{"formula": "ZrNi8Zn3", "sg": "P3m1, No. 156", "xc": "DFT-r2SCAN", "D(E_F) [per eV per atom]": 0.87}
{"formula": "NbV2Ir", "sg": "P4_2/mmc, No. 131", "xc": "DFT-r2SCAN", "formation energy [eV/atom]": -0.45}
{"formula": "LiSr2GeH", "sg": "P2_1/m, No. 11", "xc": "r²SCAN shifted to the HSE06 gap", "refractive index in the long-wavelength limit": 3.18, "high-frequency dielectric constant": 10.1, "refractive index at 589 nm": 3.49, "long-wavelength birefringence": 0.342, "birefringence at 589 nm": 0.273, "threshold energy for direct absorption of 1 per micrometer [eV]": 1.32}
{"formula": "Na2UMo2O10", "sg": "P212121", "experiment": "volume 16.39 Å³/atom (diffraction)", "xc": "DFT-r2SCAN", "mean atomic volume [Å3/atom]": 16.5}
{"formula": "Ba2MgIn2Bi4", "sg": "C2/m, No. 12", "xc": "r²SCAN+rVV10", "bulk resistivity times mean free path along the axis where the product is largest [×10⁻¹⁶ Ω m²]": 207}
{"formula": "AuGaCl5", "sg": "C2/c", "xc": "r²SCAN+rVV10", "minimum Ga–Cl interatomic distance [Å]": 2.13, "minimum Au–Cl interatomic distance [Å]": 2.35}
{"formula": "Nb2NiRh3", "sg": "Cmmm", "xc": "DFT-r2SCAN", "mean atomic volume [Å3/atom]": 14.4}
{"formula": "Cr3GaC2", "sg": "P6_3/mmc, No. 194", "xc": "DFT-r2SCAN", "occupation n_3d per Cr atom": 5.0, "chromium 3d band centre (filled states only, Fermi level at zero) [eV]": -2.65, "occupation n_4s per Ga atom": 1.2, "gallium 4s band centre (filled states only, Fermi level at zero) [eV]": -6.37, "occupation n_4p per Ga atom": 2.1, "gallium 4p band centre (filled states only, Fermi level at zero) [eV]": -3.41}